InTe in R3m, temperature: 300 by Boltzmann equation in r²SCAN+rVV10 → mean lattice thermal conductivity in r2SCAN with dispersion forces at 300 K 5.3 W/(m K), lattice thermal conductivity in its worst direction at 300 K by the Boltzmann equation in r2SCAN 1.13 W/(m K), ratio of the best direction's lattice thermal conductivity to the worst's at 300 K by the Boltzmann equation in r2SCAN 6.52, mean width of the phonons, as a share of their frequency, at 300 K by the Boltzmann equation in r2SCAN 1.10 %, share of the lattice thermal conductivity that is tunnelling between modes at 300 K by the Boltzmann equation in r2SCAN 0.00 % [expt.: InTe (I4/mcm): thermal conductivity 1 W/(m K) (300 K)]
Ga2CdGeAs4 in I-42m, #121, temperature: 300 by Boltzmann equation in r²SCAN+rVV10 → mean lattice thermal conductivity in r2SCAN with dispersion forces at 300 K 12.8 W/(m K), lattice thermal conductivity in its worst direction at 300 K by the Boltzmann equation in r2SCAN 12.13 W/(m K), ratio of the best direction's lattice thermal conductivity to the worst's at 300 K by the Boltzmann equation in r2SCAN 1.09, mean width of the phonons, as a share of their frequency, at 300 K by the Boltzmann equation in r2SCAN 0.84 %, share of the lattice thermal conductivity that is tunnelling between modes at 300 K by the Boltzmann equation in r2SCAN 0.88 %
Al3InAg4K8As8 in P222, #16, temperature: 300 by Boltzmann equation in r²SCAN+rVV10 → mean lattice thermal conductivity in r2SCAN with dispersion forces at 300 K 0.79 W/(m K), lattice thermal conductivity in its worst direction at 300 K by the Boltzmann equation in r2SCAN 0.57 W/(m K), ratio of the best direction's lattice thermal conductivity to the worst's at 300 K by the Boltzmann equation in r2SCAN 1.85, mean width of the phonons, as a share of their frequency, at 300 K by the Boltzmann equation in r2SCAN 6.60 %, share of the lattice thermal conductivity that is tunnelling between modes at 300 K by the Boltzmann equation in r2SCAN 25.00 %
B2BiAs in P-4m2, #115, temperature: 300 by Boltzmann equation in r²SCAN+rVV10 → mean lattice thermal conductivity in r2SCAN with dispersion forces at 300 K 145.5 W/(m K), lattice thermal conductivity in its worst direction at 300 K by the Boltzmann equation in r2SCAN 85.89 W/(m K), ratio of the best direction's lattice thermal conductivity to the worst's at 300 K by the Boltzmann equation in r2SCAN 2.04, mean width of the phonons, as a share of their frequency, at 300 K by the Boltzmann equation in r2SCAN 0.10 %, share of the lattice thermal conductivity that is tunnelling between modes at 300 K by the Boltzmann equation in r2SCAN 0.00 %
Pt2SnS6 (platinum tin sulfide) in P-31m, #162, temperature: 300 by Boltzmann equation in r²SCAN+rVV10 → mean lattice thermal conductivity in r2SCAN with dispersion forces at 300 K 35.4 W/(m K), lattice thermal conductivity in its worst direction at 300 K by the Boltzmann equation in r2SCAN 1.76 W/(m K), ratio of the best direction's lattice thermal conductivity to the worst's at 300 K by the Boltzmann equation in r2SCAN 29.66, mean width of the phonons, as a share of their frequency, at 300 K by the Boltzmann equation in r2SCAN 0.44 %, share of the lattice thermal conductivity that is tunnelling between modes at 300 K by the Boltzmann equation in r2SCAN 0.66 %
CuPt-ordered In2AsP in R3m, #160, temperature: 300 by Boltzmann equation in r²SCAN+rVV10 → mean lattice thermal conductivity in r2SCAN with dispersion forces at 300 K 33.3 W/(m K), lattice thermal conductivity in its worst direction at 300 K by the Boltzmann equation in r2SCAN 32.94 W/(m K), ratio of the best direction's lattice thermal conductivity to the worst's at 300 K by the Boltzmann equation in r2SCAN 1.03, mean width of the phonons, as a share of their frequency, at 300 K by the Boltzmann equation in r2SCAN 0.80 %, share of the lattice thermal conductivity that is tunnelling between modes at 300 K by the Boltzmann equation in r2SCAN 0.00 %
CsKAs (cesium potassium arsenide) in R-3m, #166, temperature: 300 by Boltzmann equation in r²SCAN+rVV10 → mean lattice thermal conductivity in r2SCAN with dispersion forces at 300 K 0.58 W/(m K), lattice thermal conductivity in its worst direction at 300 K by the Boltzmann equation in r2SCAN 0.56 W/(m K), ratio of the best direction's lattice thermal conductivity to the worst's at 300 K by the Boltzmann equation in r2SCAN 1.06, mean width of the phonons, as a share of their frequency, at 300 K by the Boltzmann equation in r2SCAN 5.53 %, share of the lattice thermal conductivity that is tunnelling between modes at 300 K by the Boltzmann equation in r2SCAN 21.29 %
Pr2O2S in P-3m1, temperature: 300 by Boltzmann equation in r²SCAN+rVV10 → mean lattice thermal conductivity in r2SCAN with dispersion forces at 300 K 15.9 W/(m K), lattice thermal conductivity in its worst direction at 300 K by the Boltzmann equation in r2SCAN 12.25 W/(m K), ratio of the best direction's lattice thermal conductivity to the worst's at 300 K by the Boltzmann equation in r2SCAN 1.45, mean width of the phonons, as a share of their frequency, at 300 K by the Boltzmann equation in r2SCAN 1.00 %, share of the lattice thermal conductivity that is tunnelling between modes at 300 K by the Boltzmann equation in r2SCAN 0.00 %
HgZnS2 (mercury zinc sulfide) in I-42d, #122, temperature: 300 by Boltzmann equation in r²SCAN+rVV10 → mean lattice thermal conductivity in r2SCAN with dispersion forces at 300 K 1.09 W/(m K), lattice thermal conductivity in its worst direction at 300 K by the Boltzmann equation in r2SCAN 1.06 W/(m K), ratio of the best direction's lattice thermal conductivity to the worst's at 300 K by the Boltzmann equation in r2SCAN 1.08, mean width of the phonons, as a share of their frequency, at 300 K by the Boltzmann equation in r2SCAN 3.20 %, share of the lattice thermal conductivity that is tunnelling between modes at 300 K by the Boltzmann equation in r2SCAN 10.73 %
SnHg2Ag3CsAs4Te2Se10 in C2, #5, temperature: 300 by Boltzmann equation in r²SCAN+rVV10 → mean lattice thermal conductivity in r2SCAN with dispersion forces at 300 K 0.26 W/(m K), lattice thermal conductivity in its worst direction at 300 K by the Boltzmann equation in r2SCAN 0.23 W/(m K), ratio of the best direction's lattice thermal conductivity to the worst's at 300 K by the Boltzmann equation in r2SCAN 1.28, mean width of the phonons, as a share of their frequency, at 300 K by the Boltzmann equation in r2SCAN 5.20 %, share of the lattice thermal conductivity that is tunnelling between modes at 300 K by the Boltzmann equation in r2SCAN 49.00 %
BiAsSe3 in Pnma, #62, temperature: 300 by Boltzmann equation in r²SCAN+rVV10 → mean lattice thermal conductivity in r2SCAN with dispersion forces at 300 K 1.05 W/(m K), mean width of the phonons, as a share of their frequency, at 300 K by the Boltzmann equation in r2SCAN 4.87 %, share of the lattice thermal conductivity that is tunnelling between modes at 300 K by the Boltzmann equation in r2SCAN 18.96 %
InZn2PS2 in Cmc21, #36, temperature: 300 by Boltzmann equation in r²SCAN+rVV10 → mean lattice thermal conductivity in r2SCAN with dispersion forces at 300 K 23.3 W/(m K), lattice thermal conductivity in its worst direction at 300 K by the Boltzmann equation in r2SCAN 22.38 W/(m K), ratio of the best direction's lattice thermal conductivity to the worst's at 300 K by the Boltzmann equation in r2SCAN 1.07, mean width of the phonons, as a share of their frequency, at 300 K by the Boltzmann equation in r2SCAN 1.50 %, share of the lattice thermal conductivity that is tunnelling between modes at 300 K by the Boltzmann equation in r2SCAN 1.00 %
Ga2SiTe in I-42d, temperature: 300 by Boltzmann equation in r²SCAN+rVV10 → mean lattice thermal conductivity in r2SCAN with dispersion forces at 300 K 12.2 W/(m K), lattice thermal conductivity in its worst direction at 300 K by the Boltzmann equation in r2SCAN 11.10 W/(m K), ratio of the best direction's lattice thermal conductivity to the worst's at 300 K by the Boltzmann equation in r2SCAN 1.14, mean width of the phonons, as a share of their frequency, at 300 K by the Boltzmann equation in r2SCAN 0.58 %, share of the lattice thermal conductivity that is tunnelling between modes at 300 K by the Boltzmann equation in r2SCAN 0.84 %
KSrBi in Pnma, temperature: 300 by Boltzmann equation in r²SCAN+rVV10 → mean lattice thermal conductivity in r2SCAN with dispersion forces at 300 K 0.96 W/(m K), lattice thermal conductivity in its worst direction at 300 K by the Boltzmann equation in r2SCAN 0.67 W/(m K), ratio of the best direction's lattice thermal conductivity to the worst's at 300 K by the Boltzmann equation in r2SCAN 1.75, mean width of the phonons, as a share of their frequency, at 300 K by the Boltzmann equation in r2SCAN 2.33 %, share of the lattice thermal conductivity that is tunnelling between modes at 300 K by the Boltzmann equation in r2SCAN 8.42 %
LiGaGe2N4 in I-42m, temperature: 300 by Boltzmann equation in r²SCAN+rVV10 → mean lattice thermal conductivity in r2SCAN with dispersion forces at 300 K 80.4 W/(m K), lattice thermal conductivity in its worst direction at 300 K by the Boltzmann equation in r2SCAN 78.70 W/(m K), ratio of the best direction's lattice thermal conductivity to the worst's at 300 K by the Boltzmann equation in r2SCAN 1.03, mean width of the phonons, as a share of their frequency, at 300 K by the Boltzmann equation in r2SCAN 0.29 %, share of the lattice thermal conductivity that is tunnelling between modes at 300 K by the Boltzmann equation in r2SCAN 0.18 %
chalcopyrite zinc germanium arsenide, temperature: 300 by Boltzmann equation in r²SCAN+rVV10 → mean lattice thermal conductivity in r2SCAN with dispersion forces at 300 K 20.6 W/(m K), lattice thermal conductivity in its worst direction at 300 K by the Boltzmann equation in r2SCAN 20.23 W/(m K), ratio of the best direction's lattice thermal conductivity to the worst's at 300 K by the Boltzmann equation in r2SCAN 1.05, mean width of the phonons, as a share of their frequency, at 300 K by the Boltzmann equation in r2SCAN 0.74 %, share of the lattice thermal conductivity that is tunnelling between modes at 300 K by the Boltzmann equation in r2SCAN 1.10 % [expt.: thermal conductivity 0.11 W/(cm K) (300 K)]
Mo3W8Ga6Te5Se6S17 in P3, #143, temperature: 300 by Boltzmann equation in r²SCAN+rVV10 → mean lattice thermal conductivity in r2SCAN with dispersion forces at 300 K 29.1 W/(m K), mean width of the phonons, as a share of their frequency, at 300 K by the Boltzmann equation in r2SCAN 0.36 %, share of the lattice thermal conductivity that is tunnelling between modes at 300 K by the Boltzmann equation in r2SCAN 3.06 %
IrSiSe3 in P-31m, temperature: 300 by Boltzmann equation in r²SCAN+rVV10 → mean lattice thermal conductivity in r2SCAN with dispersion forces at 300 K 21.0 W/(m K), lattice thermal conductivity in its worst direction at 300 K by the Boltzmann equation in r2SCAN 1.54 W/(m K), ratio of the best direction's lattice thermal conductivity to the worst's at 300 K by the Boltzmann equation in r2SCAN 19.87, mean width of the phonons, as a share of their frequency, at 300 K by the Boltzmann equation in r2SCAN 0.44 %, share of the lattice thermal conductivity that is tunnelling between modes at 300 K by the Boltzmann equation in r2SCAN 0.44 %
In3AlAs4 in P-43m, temperature: 300 by Boltzmann equation in r²SCAN+rVV10 → mean lattice thermal conductivity in r2SCAN with dispersion forces at 300 K 16.8 W/(m K), lattice thermal conductivity in its worst direction at 300 K by the Boltzmann equation in r2SCAN 16.81 W/(m K), ratio of the best direction's lattice thermal conductivity to the worst's at 300 K by the Boltzmann equation in r2SCAN 1.00, mean width of the phonons, as a share of their frequency, at 300 K by the Boltzmann equation in r2SCAN 0.60 %, share of the lattice thermal conductivity that is tunnelling between modes at 300 K by the Boltzmann equation in r2SCAN 1.00 %
KVO3 in Pbcm, temperature: 300 by Boltzmann equation in r²SCAN+rVV10 → mean lattice thermal conductivity in r2SCAN with dispersion forces at 300 K 1.51 W/(m K), lattice thermal conductivity in its worst direction at 300 K by the Boltzmann equation in r2SCAN 0.92 W/(m K), ratio of the best direction's lattice thermal conductivity to the worst's at 300 K by the Boltzmann equation in r2SCAN 2.32, mean width of the phonons, as a share of their frequency, at 300 K by the Boltzmann equation in r2SCAN 6.76 %, share of the lattice thermal conductivity that is tunnelling between modes at 300 K by the Boltzmann equation in r2SCAN 24.65 %
TmCuMgS3 (thulium copper magnesium sulfide) in R3m, #160, temperature: 300 by Boltzmann equation in r²SCAN+rVV10 → mean lattice thermal conductivity in r2SCAN with dispersion forces at 300 K 4.8 W/(m K), lattice thermal conductivity in its worst direction at 300 K by the Boltzmann equation in r2SCAN 3.48 W/(m K), ratio of the best direction's lattice thermal conductivity to the worst's at 300 K by the Boltzmann equation in r2SCAN 1.58, mean width of the phonons, as a share of their frequency, at 300 K by the Boltzmann equation in r2SCAN 2.58 %, share of the lattice thermal conductivity that is tunnelling between modes at 300 K by the Boltzmann equation in r2SCAN 3.21 %
Mg2GeP2Se in I-4m2, #119, temperature: 300 by Boltzmann equation in r²SCAN+rVV10 → mean lattice thermal conductivity in r2SCAN with dispersion forces at 300 K 14.6 W/(m K), lattice thermal conductivity in its worst direction at 300 K by the Boltzmann equation in r2SCAN 6.81 W/(m K), ratio of the best direction's lattice thermal conductivity to the worst's at 300 K by the Boltzmann equation in r2SCAN 2.72, mean width of the phonons, as a share of their frequency, at 300 K by the Boltzmann equation in r2SCAN 0.91 %, share of the lattice thermal conductivity that is tunnelling between modes at 300 K by the Boltzmann equation in r2SCAN 0.64 %
tungstenite (tungsten disulfide) in P63/mmc, #194, temperature: 300 by Boltzmann equation in r²SCAN+rVV10 → mean lattice thermal conductivity in r2SCAN with dispersion forces at 300 K 132.5 W/(m K), lattice thermal conductivity in its worst direction at 300 K by the Boltzmann equation in r2SCAN 1.90 W/(m K), ratio of the best direction's lattice thermal conductivity to the worst's at 300 K by the Boltzmann equation in r2SCAN 104.29, mean width of the phonons, as a share of their frequency, at 300 K by the Boltzmann equation in r2SCAN 0.10 %, share of the lattice thermal conductivity that is tunnelling between modes at 300 K by the Boltzmann equation in r2SCAN 0.00 % [expt.: thermal conductivity 53 W/(m K) (bilayer)]
InGa3As4 in I-42m, temperature: 300 by Boltzmann equation in r²SCAN+rVV10 → mean lattice thermal conductivity in r2SCAN with dispersion forces at 300 K 22.1 W/(m K), lattice thermal conductivity in its worst direction at 300 K by the Boltzmann equation in r2SCAN 21.01 W/(m K), ratio of the best direction's lattice thermal conductivity to the worst's at 300 K by the Boltzmann equation in r2SCAN 1.07, mean width of the phonons, as a share of their frequency, at 300 K by the Boltzmann equation in r2SCAN 0.65 %, share of the lattice thermal conductivity that is tunnelling between modes at 300 K by the Boltzmann equation in r2SCAN 0.69 %
InGa2P3 in Imm2, temperature: 300 by Boltzmann equation in r²SCAN+rVV10 → mean lattice thermal conductivity in r2SCAN with dispersion forces at 300 K 49.9 W/(m K), lattice thermal conductivity in its worst direction at 300 K by the Boltzmann equation in r2SCAN 45.58 W/(m K), ratio of the best direction's lattice thermal conductivity to the worst's at 300 K by the Boltzmann equation in r2SCAN 1.22, mean width of the phonons, as a share of their frequency, at 300 K by the Boltzmann equation in r2SCAN 0.32 %, share of the lattice thermal conductivity that is tunnelling between modes at 300 K by the Boltzmann equation in r2SCAN 0.10 %
Sc10O6Se9 in C2/m, #12, temperature: 300 by Boltzmann equation in r²SCAN+rVV10 → mean lattice thermal conductivity in r2SCAN with dispersion forces at 300 K 4.6 W/(m K), lattice thermal conductivity in its worst direction at 300 K by the Boltzmann equation in r2SCAN 4.40 W/(m K), ratio of the best direction's lattice thermal conductivity to the worst's at 300 K by the Boltzmann equation in r2SCAN 1.11, mean width of the phonons, as a share of their frequency, in r2SCAN with dispersion forces at 300 K 1.6 %, share of the lattice thermal conductivity that is tunnelling between modes at 300 K by the Boltzmann equation in r2SCAN 8.52 %
Mg3VS4 (magnesium vanadium sulfide) in R-3m, #166, temperature: 300 by Boltzmann equation in r²SCAN+rVV10 (remark: without scattering by spins) → mean lattice thermal conductivity in r2SCAN with dispersion forces at 300 K 10.4 W/(m K), lattice thermal conductivity in its worst direction at 300 K by the Boltzmann equation in r2SCAN 9.29 W/(m K), ratio of the best direction's lattice thermal conductivity to the worst's at 300 K by the Boltzmann equation in r2SCAN 1.19
Cs2ZnSnTe4 (cesium zinc tin telluride) in Fddd, #70, temperature: 300 by Boltzmann equation in r²SCAN+rVV10 → mean lattice thermal conductivity in r2SCAN with dispersion forces at 300 K 0.39 W/(m K), lattice thermal conductivity in its worst direction at 300 K by the Boltzmann equation in r2SCAN 0.25 W/(m K), ratio of the best direction's lattice thermal conductivity to the worst's at 300 K by the Boltzmann equation in r2SCAN 2.56, mean width of the phonons, as a share of their frequency, at 300 K by the Boltzmann equation in r2SCAN 4.17 %, share of the lattice thermal conductivity that is tunnelling between modes at 300 K by the Boltzmann equation in r2SCAN 22.62 %
wurtzite ZnS in P63mc, temperature: 300 by Boltzmann equation in r²SCAN+rVV10 → mean lattice thermal conductivity in r2SCAN with dispersion forces at 300 K 38.7 W/(m K), lattice thermal conductivity in its worst direction at 300 K by the Boltzmann equation in r2SCAN 38.32 W/(m K), ratio of the best direction's lattice thermal conductivity to the worst's at 300 K by the Boltzmann equation in r2SCAN 1.03, mean width of the phonons, as a share of their frequency, at 300 K by the Boltzmann equation in r2SCAN 1.64 %, share of the lattice thermal conductivity that is tunnelling between modes at 300 K by the Boltzmann equation in r2SCAN 0.18 % [expt.: ZnS (F-43m): thermal conductivity 18.6 W/(m K) (polycrystal, 99.99% dense, 300 K, steady-state longitudinal heat flow)]
Ga4ZnP4S in R3m, #160, temperature: 300 by Boltzmann equation in r²SCAN+rVV10 → mean lattice thermal conductivity in r2SCAN with dispersion forces at 300 K 37.8 W/(m K), lattice thermal conductivity in its worst direction at 300 K by the Boltzmann equation in r2SCAN 34.27 W/(m K), ratio of the best direction's lattice thermal conductivity to the worst's at 300 K by the Boltzmann equation in r2SCAN 1.16, mean width of the phonons, as a share of their frequency, at 300 K by the Boltzmann equation in r2SCAN 0.78 %, share of the lattice thermal conductivity that is tunnelling between modes at 300 K by the Boltzmann equation in r2SCAN 0.41 %
Cs3NbTe4 (cesium niobium telluride) in Pnma, #62, temperature: 300 by Boltzmann equation in r²SCAN+rVV10 → mean lattice thermal conductivity in r2SCAN with dispersion forces at 300 K 0.18 W/(m K), lattice thermal conductivity in its worst direction at 300 K by the Boltzmann equation in r2SCAN 0.17 W/(m K), ratio of the best direction's lattice thermal conductivity to the worst's at 300 K by the Boltzmann equation in r2SCAN 1.12, mean width of the phonons, as a share of their frequency, at 300 K by the Boltzmann equation in r2SCAN 7.28 %, share of the lattice thermal conductivity that is tunnelling between modes at 300 K by the Boltzmann equation in r2SCAN 59.69 %
CdGa2SnP4 (cadmium gallium tin phosphide) in I-4, #82, temperature: 300 by Boltzmann equation in r²SCAN+rVV10 → mean lattice thermal conductivity in r2SCAN with dispersion forces at 300 K 26.4 W/(m K), lattice thermal conductivity in its worst direction at 300 K by the Boltzmann equation in r2SCAN 24.59 W/(m K), ratio of the best direction's lattice thermal conductivity to the worst's at 300 K by the Boltzmann equation in r2SCAN 1.11, mean width of the phonons, as a share of their frequency, at 300 K by the Boltzmann equation in r2SCAN 0.34 %, share of the lattice thermal conductivity that is tunnelling between modes at 300 K by the Boltzmann equation in r2SCAN 0.16 %